Calculated properties

With DFT (PBEsol), we obtain for L12 PtCu3 a density of states N(E) averaged over approximately EF ± 0.2 eV of 0.458 states/eV per atom.
With DFT (PBEsol), we obtain for Al2InGa3As2N4 in No. 1 (remark: doubtful) an average electronic part of the relative permittivity of 8.951 and a directionally averaged long-wavelength refractive index of 2.992.
Calculations on the (10-10) surface of Nb2GaC in P63/mmc (5.4 Å film) with DFT-LDA yield an avg. NN distance rNN of 2.246 Å, a slab thickness d between the centres of the outermost atoms of 5.305 Å and a shortest interatomic distance of 2.104 Å.
With DFT-LDA, we obtain for Mg4SiGe3N8 in No. 1 an effective mass of electrons of 0.29 m0.
Calculations on Ba2TiSnO6 in No. 225 with RPBE (remark: doubtful: it includes the strain energy of another functional's geometry) yield a formation energy of -2.48 eV/atom.
Calculations on K2ZrF6 in C2/c with DFT (PBEsol) (remark: doubtful) yield a mean atomic volume of 14.2 Å3/atom. Measurements on it find a volume of 14.49 Å³/atom (295 K, diffraction).
With DFT (PBEsol), we obtain for the Ti(i)× defect in TiSnTaS6 in No. 156 (36-atom cell) a density of states N(E) averaged over approximately EF ± 0.4 eV of 0.444 states/eV per atom.
Calculations on the V(Se)× defect in a sheet of Ga2SeS (36-atom cell) with HSE06@PBE (remark: doubtful) yield an electron affinity of 4.25 eV.
With r2SCAN meta-GGA, we obtain for a neutral Mg-on-Zn antisite (site 1 of 4) in Mg3Zn5O8 in Cm (32-atom cell) an average outward breathing displacement of the defect's nearest neighbours of -0.011 Å and a maximum displacement of a host atom from its unrelaxed position of 0.029 Å.
Calculations on Nb2CN in P4/mmm with PET-OMat-S (machine-learned potential) yield an enthalpy of mixing ΔH_mix from the Fm-3m end members NbC and NbN of -19.81 meV atom⁻¹.
With PET-OMat-S (machine-learned potential), we obtain for the Br(Na)× defect in NaBiF2Br2 in No. 99 (under +2% of biaxial strain in the (001) plane, 24-atom cell, from the pure elements) a defect formation energy of 5.27 eV.
With revPBE, we obtain for a 2D slab of MoTe2 a workfunction of 4.49 eV.
Calculations on a neutral Sb-on-Bi antisite (site 1 of 2) in a sheet of Bi2InSbTe6 (20-atom cell) with DFT (PBEsol) yield a thickness excluding van der Waals radii of 7.319 Å, an average outward breathing displacement of the defect's nearest neighbours of -0.052 Å and a maximum displacement of a host atom from its unrelaxed position of 0.079 Å.
Calculations on a neutral O vacancy (site 3 of 4) in GeTi2VO8 in Cmm2 (24-atom cell) with HSE03 yield a calculated energy of the lowest unoccupied state relative to the highest occupied state of 1.265 eV, a total spin moment ms of the cell of 4 μB and a largest atomic spin magnetic moment of 1.740 μB.
With DFT (PBEsol), we obtain for PbSbAsO6 in No. 149 an aggregate compressional wave velocity VP of 5.170 km s⁻¹, a transverse acoustic velocity vT in polycrystalline form of 2.741 km s⁻¹ and a θD from the mean sound velocity of 380.8 K.
With vdW-DF-C09, we obtain for a sheet of Bi2Sb2Se3Te3 in Cm (1 layer) (remark: doubtful) an electron affinity of 4.87 eV.
Calculations on the (110) surface of fluorite-type Al2Cu (6.1 Å film) with DFT-LDA yield a density of states N(E) averaged over approximately EF ± 0.2 eV of 0.436 states/eV per atom.
With DFT (PBEsol), we obtain for the (100) surface of ZrSiSe in No. 129 (12.6 Å film) a surface formation energy of 1.73 J m⁻².
With PET-OMat-S (machine-learned potential), we obtain for the (110) surface of LiCa2Mg in Fm-3m (11.2 Å film) a surface formation energy of 0.42 J m⁻².
With DFT (PBEsol), we obtain for the H(i)× defect in In4GaAlP6 in No. 1 (36-atom cell) a maximum displacement of a host atom from its unrelaxed position of 0.500 Å.
With DFT (PBE), we obtain for the (11-20) surface of LiAlS2 in No. 160 (5.7 Å film) an ionization potential of 6.11 eV.
Calculations on the (11-20) surface of Cd2PCl in P3m1 (6.4 Å film) with PET-MAD-S 1.6+D3(BJ) (machine-learned potential) yield a surface formation energy of 0.42 J m⁻².
With r2SCAN meta-GGA, we obtain for Sb substituting for Ge in SiGe in R-3m (1 in 14) (remark: doubtful) a ΔE_sub of 1.08 eV.
With DFT (PBEsol), we obtain for the (010) surface of HfZrTiN3 in No. 44 (8.9 Å film) a workfunction of 2.40 eV.
With DFT (PBEsol), we obtain for the (11-20) surface of Si3C in No. 160 (4.9 Å film) a surface formation energy of 1.18 J m⁻².
Calculations on the P(C) defect in Si3C2Ge in No. 44 (25% P) with r2SCAN meta-GGA yield a density of states N(E) averaged over approximately EF ± 0.4 eV of 0.146 states/eV per atom.
Calculations on a 2D slab of SiGe3H with DFT (PBEsol) yield an electron affinity of 3.96 eV.
Calculations on the (010) surface of γ-AlH3 (3.7 Å film) with DFT-LDA yield an ionization potential of 6.24 eV.
Calculations on D03 Fe3Co in Fm-3m with PET-OMat-S (machine-learned potential) yield a mixing enthalpy (reference states: Fe and Co, both in space group Im-3m) of -60.79 meV atom⁻¹.
Calculations on KTlCl2 in No. 164 with DFT (PBEsol) yield a unit-cell parameter a of 4.321 Å, a c of 7.641 Å, a ρ of 4.225 g/cm³, an avg. NN distance rNN of 3.126 Å and a shortest interatomic distance of 3.110 Å.
Calculations on the (11-20) surface of Al2AsBi in R3m (6.4 Å film) with DFT (PBE) yield a surface formation energy of 0.47 J m⁻².
With DFT (PBEsol), we obtain for the (10-11) surface of alpha-MoB2 in No. 191 (6.1 Å film) a calculated band gap of 0.00 eV. When bulk MoB2 (hexagonal, P6/mmm) is measured, the band gap is 0 eV (metallic, no gap).